Computed values

formula	symmetry	functional	remark	result	experiment
rhombohedral ZnNi4O8	R-3m	r²SCAN+U	may be too low, without LO-TO splitting	max. phonon frequency 678 cm^-1	-
monoclinic NiSnSbO6	C2/c	r²SCAN+U	-	max. phonon frequency 701 cm^-1; highest long-wavelength LO phonon frequency ωLO 697 cm^-1; mean vibrational frequency 366 cm^-1; Debye temperature θD from the average phonon frequency 702 K; largest phonon DOS gap 0 cm^-1; ZPE 68.1 meV per atom	-
ScTi2N2	Immm	DFT (r2SCAN)	-	max. phonon frequency 600 cm^-1; mean vibrational frequency 370 cm^-1; Debye temperature θD from the average phonon frequency 709 K; largest phonon DOS gap 101 cm^-1; ZPE 68.7 meV per atom; mass-specific isochoric heat capacity at 298 K 0.562 J/(g K)	-
triclinic Y6PdBr10	P-1	r²SCAN+rVV10	-	max. phonon frequency 234 cm^-1; highest long-wavelength LO phonon frequency ωLO 234 cm^-1; mean vibrational frequency 118 cm^-1; Debye temperature θD from the average phonon frequency 226 K; largest phonon DOS gap 0 cm^-1; ZPE 21.9 meV per atom	-
SrSeO3	P21/c	r²SCAN+rVV10	-	max. phonon frequency 821 cm^-1; highest long-wavelength LO phonon frequency ωLO 821 cm^-1; mean vibrational frequency 322 cm^-1; Debye temperature θD from the average phonon frequency 617 K; largest phonon DOS gap 212 cm^-1; ZPE 59.8 meV per atom	-
monoclinic Cd2P3I	C2/c	DFT (r2SCAN)	-	max. phonon frequency 463 cm^-1; mean vibrational frequency 194 cm^-1; Debye temperature θD from the average phonon frequency 372 K; largest phonon DOS gap 78 cm^-1; ZPE 36.0 meV per atom; mass-specific isochoric heat capacity at 298 K 0.304 J/(g K)	-
triclinic Sr2Ru3O10	P-1	DFT (r2SCAN)	has imaginary modes; may be too low, without LO-TO splitting	max. phonon frequency 834 cm^-1	-
orthorhombic Ba2LaF6	Immm	DFT (r2SCAN)	may be too low, without LO-TO splitting	max. phonon frequency 362 cm^-1	-
orthorhombic In4Se3	Pnnm	r²SCAN+rVV10	-	max. phonon frequency 223 cm^-1; highest long-wavelength LO phonon frequency ωLO 223 cm^-1; mean vibrational frequency 109 cm^-1; Debye temperature θD from the average phonon frequency 209 K; largest phonon DOS gap 13 cm^-1; ZPE 20.3 meV per atom	Debye temperature 198 K (from elastic constants, ultrasonic pulse-echo)
monoclinic Sr2Bi2O5	P21/m	DFT (r2SCAN)	-	max. phonon frequency 668 cm^-1; highest long-wavelength LO phonon frequency ωLO 668 cm^-1; mean vibrational frequency 254 cm^-1; Debye temperature θD from the average phonon frequency 488 K; largest phonon DOS gap 124 cm^-1; ZPE 47.3 meV per atom	-
rhombohedral FrRb2Au3Sb2	R-3m	r²SCAN+rVV10	-	max. phonon frequency 194 cm^-1; highest long-wavelength LO phonon frequency ωLO 194 cm^-1; mean vibrational frequency 75 cm^-1; Debye temperature θD from the average phonon frequency 144 K; largest phonon DOS gap 23 cm^-1; ZPE 14.0 meV per atom	-
tetragonal AgCuIn2Se4	I-42m	r²SCAN+rVV10	may be too low, without LO-TO splitting	max. phonon frequency 230 cm^-1	-
cubic Tl3NbSe4	I-43m	r²SCAN+rVV10	-	max. phonon frequency 322 cm^-1; highest long-wavelength LO phonon frequency ωLO 322 cm^-1; mean vibrational frequency 102 cm^-1; Debye temperature θD from the average phonon frequency 196 K; largest phonon DOS gap 132 cm^-1; ZPE 19.0 meV per atom	-
MgZnSnO4	Imma	DFT (r2SCAN)	-	max. phonon frequency 695 cm^-1; highest long-wavelength LO phonon frequency ωLO 695 cm^-1; mean vibrational frequency 369 cm^-1; Debye temperature θD from the average phonon frequency 707 K; largest phonon DOS gap 0 cm^-1; ZPE 68.5 meV per atom	-
monoclinic Al2Si2O5(OH)4	Cc	r²SCAN+rVV10	-	max. phonon frequency 3868 cm^-1; highest long-wavelength LO phonon frequency ωLO 3868 cm^-1; mean vibrational frequency 786 cm^-1; Debye temperature θD from the average phonon frequency 1509 K; largest phonon DOS gap 2582 cm^-1; ZPE 146.2 meV per atom	Al2Si2O5(OH)4 (P1): Debye temperature 500 K (powder, calorimetric, adiabatic calorimetry)
MgZnPtO4	Imma	DFT (r2SCAN)	-	max. phonon frequency 687 cm^-1; highest long-wavelength LO phonon frequency ωLO 687 cm^-1; mean vibrational frequency 388 cm^-1; Debye temperature θD from the average phonon frequency 743 K; largest phonon DOS gap 0 cm^-1; ZPE 72.1 meV per atom	-
monoclinic TaNbO2N2	C2/m	DFT (r2SCAN)	-	max. phonon frequency 1025 cm^-1; highest long-wavelength LO phonon frequency ωLO 1025 cm^-1; mean vibrational frequency 384 cm^-1; Debye temperature θD from the average phonon frequency 737 K; largest phonon DOS gap 0 cm^-1; ZPE 71.4 meV per atom	-
triclinic C14H14CoN2O8	P-1	r²SCAN+rVV10	-	max. phonon frequency 3420 cm^-1; highest long-wavelength LO phonon frequency ωLO 3420 cm^-1; mean vibrational frequency 1059 cm^-1; Debye temperature θD from the average phonon frequency 2032 K; largest phonon DOS gap 1457 cm^-1; ZPE 197.0 meV per atom	-
monoclinic BiIn2GaS6	P21/m	r²SCAN+rVV10	-	max. phonon frequency 414 cm^-1; highest long-wavelength LO phonon frequency ωLO 414 cm^-1; mean vibrational frequency 193 cm^-1; Debye temperature θD from the average phonon frequency 371 K; largest phonon DOS gap 27 cm^-1; ZPE 35.9 meV per atom	-
tetragonal Cu2ZnSiSe4	I-4	DFT (r2SCAN)	-	max. phonon frequency 406 cm^-1; highest long-wavelength LO phonon frequency ωLO 405 cm^-1; mean vibrational frequency 173 cm^-1; Debye temperature θD from the average phonon frequency 332 K; largest phonon DOS gap 145 cm^-1; ZPE 32.2 meV per atom	-
rhombohedral InAl(BO3)2	R-3	DFT (r2SCAN)	-	max. phonon frequency 1421 cm^-1; highest long-wavelength LO phonon frequency ωLO 1421 cm^-1; mean vibrational frequency 571 cm^-1; Debye temperature θD from the average phonon frequency 1095 K; largest phonon DOS gap 287 cm^-1; ZPE 106.2 meV per atom	-
tetragonal TiBe12	-	DFT (r2SCAN)	-	max. phonon frequency 872 cm^-1; mean vibrational frequency 497 cm^-1; Debye temperature θD from the average phonon frequency 953 K; largest phonon DOS gap 0 cm^-1; ZPE 92.4 meV per atom; mass-specific isochoric heat capacity at 298 K 1.31 J/(g K)	-
cubic Mg3NF3	Pm-3m	DFT (r2SCAN)	-	max. phonon frequency 707 cm^-1; highest long-wavelength LO phonon frequency ωLO 707 cm^-1; mean vibrational frequency 337 cm^-1; Debye temperature θD from the average phonon frequency 647 K; largest phonon DOS gap 21 cm^-1; ZPE 62.7 meV per atom	-
LaGa2	P6/mmm	DFT (r2SCAN)	-	max. phonon frequency 247 cm^-1; mean vibrational frequency 128 cm^-1; Debye temperature θD from the average phonon frequency 245 K; largest phonon DOS gap 0 cm^-1; ZPE 23.8 meV per atom; mass-specific isochoric heat capacity at 298 K 0.259 J/(g K)	-